DFT results

| formula | symmetry | case | lab value | method | volume [Å³ per atom] |
|---|---|---|---|---|---|
| barium selenide BaSe | R3m | - | BaSe (Fm-3m): volume = 35.94 Å³/atom (diffraction) | SCAN+rVV10 | 36 |
| Ti5Rh3 | P4/mmm | - | - | vdW-DF2 | 16 |
| Mg2Zn4Se5Te | P3m1 | - | - | vdW-DF | 27 |
| intermetallic TiAl2 | Cmmm | ε_biax = -3% in the (100) plane | unstrained TiAl2 (Cmmm): volume = 16.09 Å³/atom (diffraction) | r²SCAN+D3(BJ)-ATM | 15 |
| ordered Mg0.8Zn0.2S0.8Te0.2 | I-4 | - | - | DFT-r2SCAN | 24 |
| ordered Zn0.5Cd0.25Hg0.25S0.75Se0.25 | Pm | - | - | DFT-PBEsol | 23 |
| rubidium aluminum silicide RbAlSi | P63/mmc | - | - | r²SCAN+D3(BJ) | 30 |
| barium strontium mercury phosphide BaSrHgP2 | Cmc21 | - | - | r²SCAN0+SOC | 28 |
| lithium oxide LiO | Pnma | - | LiO (P63/mmc): volume = 8.47 Å³/atom (diffraction) | DFT-PBEsol | 8 |
| yttrium sulfide Y2S | P4/nmm | - | - | DFT-r2SCAN | 26 |
| Ba2OS | R-3m | - | - | DFT-HSE06 | 26 |
| copper tin chloride Cu2SnCl6 | R3 | ε_biax = -3% in the (0001) plane | - | rVV10 | 23 |
| Ge3Si2C | P3m1 | ε_biax = +0.5% in the (10-10) plane | - | DFT-PBEsol | 18 |
| ordered Mg0.25Cd0.5Zn0.25S | R3m | - | - | GAM | 24 |
| tantalum oxide Ta2O5 | C2/m | under 12 GPa pressure | Ta2O5 (Pmmm) at ambient pressure: volume = 12.73 Å³/atom (diffraction) | DFT-PBEsol | 13 |
| ordered CaZn0.75Cd0.25Si | Imm2 | - | - | PET-MAD-S 1.6 (machine-learned potential) | 22 |